{"formula": "rhodochrosite (MnCO3)", "sg": "R-3c", "xc": "DFT (r2SCAN)", "bulk modulus [GPa]": 112, "lab value": "bulk modulus = 107 GPa (calcite structure, powder, 300 K, high-pressure energy-dispersive XRD)"}
{"formula": "cubic Fe7 W1", "sg": "Im-3m", "case": "sheared by +2.25% between the [110] and [001] axes", "xc": "DFT (PBEsol)", "magnetic moment [μB/atom]": 1.73}
{"formula": "orthorhombic ordered Ga0.75Al0.25N", "sg": "Amm2", "xc": "DFT (PBEsol)", "volume [Å³/atom]": 11.1}
{"formula": "Hf2ZrNbO8", "sg": "Pmm2", "case": "+2.4% biaxial strain in the (010) plane", "xc": "DFT-LDA", "volume [Å³/atom]": 10.8}
{"formula": "rhombohedral C2 Hf1 Ta1", "sg": "R-3m", "xc": "PET-OMat-S (machine-learned potential)", "volume [Å³/atom]": 11.8}
{"formula": "AlB2-type HfB2", "sg": "P6/mmm", "case": "at 12 GPa", "xc": "PET-OMAD-S (machine-learned potential)", "lowest optical phonon at the zone centre (negative if imaginary) [cm⁻¹]": 451.0}
{"formula": "epsilon-Ti2N", "case": "[100] axis strained by +3%, remaining dimensions unchanged", "xc": "DFT (PBE)", "mean distance to the nearest neighbour [Å]": 2.088, "shortest distance from Ti to its first shell of neighbours [Å]": 2.088, "longest distance from Ti to its first shell of neighbours [Å]": 2.122}
{"formula": "BiSbSeTe2", "case": "sheet", "xc": "DFT (PBE)", "remark": "doubtful", "ionization potential [eV]": 5.26}
{"formula": "monoclinic ordered Ge0.5Si0.5O2", "sg": "C2", "case": "[001] axis strained by +4.5%, remaining dimensions unchanged", "xc": "HSE06@PBE", "calculated smallest direct gap [eV]": 6.260}
{"formula": "orthorhombic ordered PbZr0.5Ti0.5O3", "sg": "Imm2", "xc": "rSCAN", "remark": "doubtful: it includes the strain energy of another functional's geometry", "formation energy [eV/atom]": -2.67}
{"formula": "monoclinic O6 Th1 Ti2", "sg": "C2/c", "case": "uniaxial [010] strain of -1%", "xc": "DFT (PBEsol)", "electron effective mass [m_e]": 2.61}
{"formula": "omeiite (OsAs2)", "sg": "Pnnm", "xc": "DFT (PBE)", "elastic Debye temperature [K]": 421.5}
{"formula": "tetragonal As2 Lu1 Ni4", "sg": "P42/mnm", "xc": "DFT (PBE)", "formation energy [eV/atom]": -0.61}
{"formula": "trigonal ordered Mg0.1Cd0.1Zn0.8Se", "sg": "P3m1", "xc": "DFT (PBEsol)", "calculated band gap [eV]": 0.93}
{"formula": "monoclinic Cu1 Ga1 S1 Se1", "sg": "Cc", "xc": "SevenNet-0 (machine-learned potential)", "volume [Å³/atom]": 20.8}
{"formula": "rhombohedral N8 Si3 Zr3", "sg": "R3", "case": "[0001] axis strained by +1.6%, remaining dimensions unchanged", "xc": "DFT (PBE)", "energy relative to the unstrained cell [meV/atom]": 3.271, "uniaxial stress, positive in tension [GPa]": 5.577}
{"formula": "trigonal N3 Sc2 Y1", "sg": "P-3m1", "xc": "PET-OMAD-S (machine-learned potential)", "volume [Å³/atom]": 12.2}
{"formula": "cubic Ta1 Ti1", "sg": "Pm-3m", "xc": "DFT (PBEsol)", "formation energy [eV/atom]": 0.11}
{"formula": "orthorhombic As1 Cu1 Pt1 S2", "sg": "Cmc21", "case": "uniaxial [010] strain of +2.4%", "xc": "DFT (PBEsol)", "energy relative to the unstrained cell [meV/atom]": 3.741, "uniaxial stress, positive in tension [GPa]": 2.880}
{"formula": "hexagonal N3 Nb1 Ta1 V1", "sg": "P-6", "case": "+2% (11-20) biaxial strain", "xc": "DFT (PBE)", "remark": "doubtful", "density of states within about 0.2 eV of the Fermi level [states/eV per atom]": 0.200}
{"formula": "rhombohedral Bi1 O2 Rb1", "sg": "R-3m", "xc": "SevenNet-l3i5 (machine-learned potential)", "bulk modulus [GPa]": 64}
{"formula": "orthorhombic Ni1 Ru3", "sg": "Pmmm", "case": "under 7.5 GPa", "xc": "DFT (PBEsol)", "longest distance from Ru to its first shell of neighbours [Å]": 2.653, "change in volume [%]": -2.228}
{"formula": "Cl3 Cr1", "case": "two-dimensional (2D) nanosheet", "xc": "RPBE", "magnetic moment [μB/atom]": 0.75}
{"formula": "MnCuAlSn", "sg": "P4mm", "xc": "DFT (PBEsol)", "formation energy [eV/atom]": 0.04}
{"formula": "β-Sn3N4", "case": "+2% (0001) biaxial strain", "xc": "DFT (PBEsol)", "remark": "without LO-TO splitting", "highest zone-center phonon [cm-1]": 726}
{"formula": "rhombohedral ordered YSc0.5In0.5N2", "sg": "R3m", "case": "-4.5% (0001) biaxial strain", "xc": "HSEsol", "calculated smallest direct gap [eV]": 2.041}
{"formula": "orthorhombic Cu1 Ni1 Pd1 Sn1", "sg": "Pmn21", "xc": "MACE-MPA-0 (machine-learned potential)", "formation energy [eV/atom]": -0.23}
{"formula": "PbBi6Te10", "sg": "R-3m", "case": "-2.25% biaxial strain in the (0001) plane", "xc": "GFN1-xTB (tight binding)", "volume [Å³/atom]": 30.0, "lab value": "unstrained PbBi6Te10 (R-3m): volume = 33.75 Å³/atom (diffraction)"}
{"formula": "trigonal ordered HgSe0.5Te0.5", "sg": "P3m1", "xc": "DFT-LDA", "remark": "doubtful", "elastic constant C44 [GPa]": 11.37, "Poisson's ratio (Hill average)": 0.386, "longitudinal speed of sound in a polycrystal [km/s]": 2.882, "transverse speed of sound in a polycrystal [km/s]": 1.244, "elastic Debye temperature [K]": 133.5}
{"formula": "Re1 Se4 W1", "case": "two-dimensional (2D) nanosheet", "xc": "PBEsol+SOC", "work function [eV]": 4.74}
{"formula": "orthorhombic Al4 Mn1 Ni1 Ru2", "sg": "Cmmm", "xc": "DFT (PBEsol)", "magnetic moment [μB/atom]": 0.26}
{"formula": "tetragonal ordered Nb0.5Ta0.5C", "sg": "P4/mmm", "xc": "DFT (PBE)", "formation energy [eV/atom]": -0.64}